Calculated properties

NbMoCr2Al2C2 in P3m1 (1 + 1 superlattice) was studied in r2SCAN, where its DOS within ~0.4 eV of E<sub>F</sub> equals 0.591 states/eV per atom. Within HSE03, a sheet of SnSiCS (two layers, parallel, Sn over S) (remark: doubtful: the run may have ended in a false, metastable or unconverged electronic or spin state) is found to have a valence band maximum below the vacuum level of 3.46 eV. Within PBE, tetragonal ordered PbZr<sub>0.5</sub>Ti<sub>0.5</sub>O<sub>3</sub> in P4mm, no. 99 (1 + 1 superlattice) is found to have a V/N of 14.3 Å³ per atom. hexagonal WNbSe<sub>2</sub>S<sub>2</sub> in P-6m2, no. 187 (2 + 2 superlattice) was studied in vdW-DF-cx, where its calculated bandgap equals 0.00 eV. Within HSE06, a freestanding sheet of SnS<sub>2</sub> (two layers, turned 180°, S over S) is found to have a valence band maximum below the vacuum level of 7.34 eV. tetragonal NiCoFe in I4mm, no. 107 was studied in PBEsol, where its V/N equals 10.6 Å³ per atom. In the lab, PbCl2 (Pnma) shows a formation enthalpy of -359 kJ/mol, or -1.24 eV/atom (standard enthalpy quoted from a thermochemical table). PbCl2 in Fm-3m was studied in PBEsol, where its formation energy equals -1.18 eV/atom. monoclinic ordered MnSTe<sub>0.5</sub>Se<sub>0.5</sub> in Pm, no. 6 (1 + 1 superlattice) was studied in rev-vdW-DF2, where its ρ<sub>calc</sub> equals 5.299 g/cm^3, its mean nearest-neighbour (NN) spacing equals 2.393 Å, its lattice constant a equals 5.962 Å, its b lattice parameter equals 3.353 Å, its c-axis lattice parameter equals 5.970 Å and its interaxial angle β in the conventional cell equals 92.34 °. Within LDA, a freestanding sheet of HgPbTe<sub>2</sub> is found to have a valence band maximum below the vacuum level of 5.46 eV. Within r2SCAN, WMoCo6 in P-6m2 is found to have a DOS within ~0.4 eV of E<sub>F</sub> of 0.761 states/eV per atom, a spin polarization near the Fermi level of -3.27 % and a highest spin moment of any atom of 0.929 Bohr magnetons. Within PBE, CsRbCa2Y2Te6 in C2/m (2 + 2 superlattice) is found to have a hole conductivity effective mass (directional harmonic mean) of 0.938 m0. HfZrTi2Ge4 in Pmm2 (2 + 2 superlattice) was studied in PBE, where its average bond length from Zr to its 12 closest atoms equals 3.010 Å.